{"formula": "Au2SnBi", "sg": "P3m1", "xc": "r²SCAN", "a-axis length [Å]": 4.478, "c lattice constant [Å]": 22.55, "theoretical density [g/cm3]": 12.24, "average distance from each atom to its closest neighbor [Å]": 2.862}
{"formula": "H3PO4", "sg": "Cm", "measured": "H3PO4 (phase not stated): density 2.064 g/cm³ (78 K, gas volumetry)", "xc": "HSE06+D3", "a-axis length [Å]": 6.117, "cell length b [Å]": 6.255, "c lattice constant [Å]": 4.494, "theoretical density [g/cm3]": 2.130, "average distance from each atom to its closest neighbor [Å]": 1.104, "β (conventional cell) [degrees]": 117.3}
{"formula": "In5Te6", "sg": "C2/m", "case": "-1.5% (010) biaxial strain", "xc": "r²SCAN", "a-axis length [Å]": 7.373, "cell length b [Å]": 13.09, "c lattice constant [Å]": 7.394, "theoretical density [g/cm3]": 6.618, "average distance from each atom to its closest neighbor [Å]": 2.998, "smallest first-neighbour distance of tellurium [Å]": 2.990}
{"formula": "Zr3W2", "sg": "I4/mmm", "xc": "r²SCAN", "a-axis length [Å]": 3.385, "c lattice constant [Å]": 17.27, "theoretical density [g/cm3]": 10.76, "average distance from each atom to its closest neighbor [Å]": 2.853, "smallest first-neighbour distance of tungsten [Å]": 2.827, "maximum first-shell bond length around tungsten [Å]": 2.954}
{"formula": "Ti2NbVSi4", "sg": "Pmmm", "xc": "r²SCAN", "a-axis length [Å]": 3.517, "cell length b [Å]": 4.382, "c lattice constant [Å]": 7.465, "theoretical density [g/cm3]": 5.080, "average distance from each atom to its closest neighbor [Å]": 2.543, "smallest first-neighbour distance of silicon [Å]": 2.519}
{"formula": "Pd8Al", "sg": "I4/mmm", "xc": "r²SCAN", "a-axis length [Å]": 8.280, "c lattice constant [Å]": 3.874, "theoretical density [g/cm3]": 10.98, "average distance from each atom to its closest neighbor [Å]": 2.718, "smallest first-neighbour distance of palladium [Å]": 2.705, "maximum first-shell bond length around palladium [Å]": 2.820}
{"formula": "C10H8N2S", "sg": "P-1", "measured": "a = 5.628, b = 8.359, c = 10.3 Å (120 K, X-ray diffraction, on the paper's own axes)", "xc": "r2SCAN+D3(BJ)", "a-axis length [Å]": 5.575, "c lattice constant [Å]": 10.29, "theoretical density [g/cm3]": 1.482, "average distance from each atom to its closest neighbor [Å]": 1.169, "smallest first-neighbour distance of hydrogen [Å]": 1.079, "maximum first-shell bond length around hydrogen [Å]": 1.087}
{"formula": "GeSi6C", "sg": "Amm2", "case": "under uniaxial strain of +0.75% in the [001] direction", "xc": "r²SCAN", "a-axis length [Å]": 3.660, "cell length b [Å]": 7.383, "c lattice constant [Å]": 10.51, "theoretical density [g/cm3]": 2.961, "average distance from each atom to its closest neighbor [Å]": 2.149, "smallest first-neighbour distance of germanium [Å]": 2.297}
{"formula": "SrRhF6", "sg": "R-3m", "xc": "GGA-PBEsol", "a-axis length [Å]": 7.216, "c lattice constant [Å]": 6.927, "theoretical density [g/cm3]": 4.856, "average distance from each atom to its closest neighbor [Å]": 2.005}
{"formula": "Ba2CaRuSe6", "sg": "I4/m", "case": "+1.2% (001) biaxial strain", "xc": "r²SCAN", "a-axis length [Å]": 6.849, "c lattice constant [Å]": 12.01, "theoretical density [g/cm3]": 5.245, "average distance from each atom to its closest neighbor [Å]": 2.750, "smallest first-neighbour distance of calcium [Å]": 2.861, "maximum first-shell bond length around calcium [Å]": 2.861}
{"formula": "C8H10N2", "sg": "P2_1/c", "case": "at 8 GPa", "xc": "r2SCAN+D3(BJ)", "a-axis length [Å]": 5.962, "cell length b [Å]": 6.075, "c lattice constant [Å]": 8.004, "theoretical density [g/cm3]": 1.676, "average distance from each atom to its closest neighbor [Å]": 1.099, "smallest first-neighbour distance of carbon [Å]": 1.084}
{"formula": "NiPtTe10", "sg": "C2/m", "case": "+1% (001) biaxial strain", "xc": "r²SCAN", "a-axis length [Å]": 10.52, "cell length b [Å]": 8.222, "c lattice constant [Å]": 9.829, "theoretical density [g/cm3]": 7.079, "average distance from each atom to its closest neighbor [Å]": 2.718, "smallest first-neighbour distance of nickel [Å]": 2.595}
{"formula": "C6H18B3Cl6N3Si3", "sg": "R3c", "measured": "a = 17.138, c = 12.587 Å (diffraction)", "xc": "r2SCAN+D3(BJ)", "a-axis length [Å]": 16.80, "c lattice constant [Å]": 12.19, "theoretical density [g/cm3]": 1.545, "average distance from each atom to its closest neighbor [Å]": 1.314}
{"formula": "C8H6Se2", "sg": "P2_1/c", "case": "at 3 GPa", "xc": "r2SCAN+D3(BJ)", "a-axis length [Å]": 9.098, "cell length b [Å]": 5.382, "c lattice constant [Å]": 7.332, "theoretical density [g/cm3]": 2.612, "average distance from each atom to its closest neighbor [Å]": 1.213, "smallest first-neighbour distance of carbon [Å]": 1.075}
{"formula": "Mg2Pb3S3Se2", "sg": "Imm2", "case": "at 2 GPa", "xc": "HSE", "a-axis length [Å]": 3.979, "cell length b [Å]": 5.788, "c lattice constant [Å]": 20.41, "theoretical density [g/cm3]": 6.532, "average distance from each atom to its closest neighbor [Å]": 2.731, "smallest first-neighbour distance of selenium [Å]": 2.835}
{"formula": "Zr3Ta4C7", "sg": "R3m", "case": "-3% (0001) biaxial strain", "xc": "r²SCAN", "a-axis length [Å]": 3.128, "c lattice constant [Å]": 56.51, "theoretical density [g/cm3]": 11.25, "average distance from each atom to its closest neighbor [Å]": 2.233, "smallest first-neighbour distance of carbon [Å]": 2.204, "maximum first-shell bond length around carbon [Å]": 2.319}
{"formula": "Mg6CuGa", "sg": "Amm2", "xc": "r²SCAN", "a-axis length [Å]": 4.798, "cell length b [Å]": 6.236, "c lattice constant [Å]": 10.35, "theoretical density [g/cm3]": 2.993, "average distance from each atom to its closest neighbor [Å]": 2.943, "smallest first-neighbour distance of gallium [Å]": 2.955}
{"formula": "Ti6Al3C2N", "sg": "P6_322", "case": "+0.75% (0001) biaxial strain", "xc": "r²SCAN", "a-axis length [Å]": 5.304, "c lattice constant [Å]": 13.55, "theoretical density [g/cm3]": 4.085, "average distance from each atom to its closest neighbor [Å]": 2.287, "smallest first-neighbour distance of aluminum [Å]": 2.856, "maximum first-shell bond length around aluminum [Å]": 3.064}
{"formula": "Fe3Sn4", "sg": "C2/m", "case": "at 1.5 GPa", "xc": "GGA-PBEsol", "a-axis length [Å]": 12.15, "cell length b [Å]": 4.101, "c lattice constant [Å]": 5.225, "theoretical density [g/cm3]": 8.634, "average distance from each atom to its closest neighbor [Å]": 2.560, "smallest first-neighbour distance of iron [Å]": 2.545}
{"formula": "Ba2SrIn2As4", "sg": "C2/m", "case": "+0.8% biaxial strain in the (001) plane", "xc": "HSE", "a-axis length [Å]": 16.89, "cell length b [Å]": 4.387, "c lattice constant [Å]": 7.864, "theoretical density [g/cm3]": 5.375, "average distance from each atom to its closest neighbor [Å]": 2.855, "smallest first-neighbour distance of indium [Å]": 2.598}
{"formula": "AlBN2", "sg": "P-6m2", "xc": "r2SCAN+rVV10", "a-axis length [Å]": 2.859, "c lattice constant [Å]": 20.78, "theoretical density [g/cm3]": 2.228, "average distance from each atom to its closest neighbor [Å]": 1.651}
{"formula": "Hf4ZrSSe9", "sg": "P3m1", "xc": "r2SCAN+D3(BJ)", "a-axis length [Å]": 3.747, "c lattice constant [Å]": 30.84, "theoretical density [g/cm3]": 6.856, "average distance from each atom to its closest neighbor [Å]": 2.655}
{"formula": "C4H16Cl4FeN2", "sg": "P21/c", "case": "at 0.5 GPa", "xc": "r2SCAN+D3(BJ)", "a-axis length [Å]": 7.631, "cell length b [Å]": 10.96, "c lattice constant [Å]": 15.23, "theoretical density [g/cm3]": 1.668, "average distance from each atom to its closest neighbor [Å]": 1.283, "smallest first-neighbour distance of iron [Å]": 2.271}
{"formula": "In2GaAlN4", "sg": "Imm2", "xc": "HSE", "a-axis length [Å]": 3.406, "cell length b [Å]": 9.238, "c lattice constant [Å]": 6.734, "theoretical density [g/cm3]": 5.993, "average distance from each atom to its closest neighbor [Å]": 1.966, "smallest first-neighbour distance of aluminum [Å]": 1.924}
{"formula": "Mn2AlB2 MAB phase", "sg": "Cmmm", "measured": "a = 2.922, b = 11.072, c = 2.897 Å (powder XRD, on the paper's own axes)", "xc": "GGA-PBEsol", "a-axis length [Å]": 2.872, "cell length b [Å]": 11.00, "c lattice constant [Å]": 2.797, "theoretical density [g/cm3]": 5.958, "average distance from each atom to its closest neighbor [Å]": 1.992}
{"formula": "La2Cu2PbSn", "sg": "P-6m2", "case": "+1.6% (0001) biaxial strain", "xc": "r²SCAN", "a-axis length [Å]": 4.677, "c lattice constant [Å]": 8.207, "theoretical density [g/cm3]": 7.806, "average distance from each atom to its closest neighbor [Å]": 2.928, "smallest first-neighbour distance of lead [Å]": 2.700, "maximum first-shell bond length around lead [Å]": 2.700}
{"formula": "Sc6NiPt3Cu6", "sg": "P-6", "case": "at 1.5 GPa", "xc": "r²SCAN", "a-axis length [Å]": 6.573, "c lattice constant [Å]": 7.076, "theoretical density [g/cm3]": 8.121, "average distance from each atom to its closest neighbor [Å]": 2.602, "smallest first-neighbour distance of copper [Å]": 2.493, "maximum first-shell bond length around copper [Å]": 3.157}
{"formula": "C10H10Cl2CdN6O2", "sg": "P-1", "case": "-1.2% (001) biaxial strain", "xc": "HSE06+D3", "a-axis length [Å]": 3.704, "cell length b [Å]": 6.407, "c lattice constant [Å]": 14.32, "theoretical density [g/cm3]": 2.156, "average distance from each atom to its closest neighbor [Å]": 1.277, "smallest first-neighbour distance of hydrogen [Å]": 1.007}
{"formula": "UCuAs2", "sg": "P4/nmm", "case": "+1% (001) biaxial strain", "measured": "unstrained UCuAs2 (tetragonal, P4/nmm): density 10.04 g/cm³", "xc": "GGA-PBEsol", "a-axis length [Å]": 3.945, "c lattice constant [Å]": 9.206, "theoretical density [g/cm3]": 10.47, "average distance from each atom to its closest neighbor [Å]": 2.682, "smallest first-neighbour distance of arsenic [Å]": 2.508, "maximum first-shell bond length around arsenic [Å]": 2.943}
{"formula": "Hf2ZrSe4Te2", "sg": "Cm", "case": "at 8 GPa", "xc": "r2SCAN+D3(BJ)", "a-axis length [Å]": 19.13, "cell length b [Å]": 3.670, "c lattice constant [Å]": 5.931, "theoretical density [g/cm3]": 8.128, "average distance from each atom to its closest neighbor [Å]": 2.656, "smallest first-neighbour distance of tellurium [Å]": 2.800}
{"formula": "BaPb3", "sg": "R-3m", "case": "under uniaxial strain of +2.25% in the [0001] direction", "measured": "unstrained BaPb3 (Mg3In type, R-3m): density 9.62 g/cm³ (single crystal, X-ray density, single-crystal X-ray diffraction); unstrained BaPb3 (hR36, R-3m): a = 7.298, c = 25.765 Å", "xc": "r²SCAN", "a-axis length [Å]": 7.354, "c lattice constant [Å]": 26.69, "theoretical density [g/cm3]": 9.073, "average distance from each atom to its closest neighbor [Å]": 3.383, "smallest first-neighbour distance of barium [Å]": 3.677, "maximum first-shell bond length around barium [Å]": 3.799}
{"formula": "Co5Ga", "sg": "Cmmm", "case": "nonmagnetic calculation", "xc": "GGA-PBEsol", "a-axis length [Å]": 3.458, "cell length b [Å]": 10.47, "c lattice constant [Å]": 3.451, "theoretical density [g/cm3]": 9.688, "average distance from each atom to its closest neighbor [Å]": 2.394}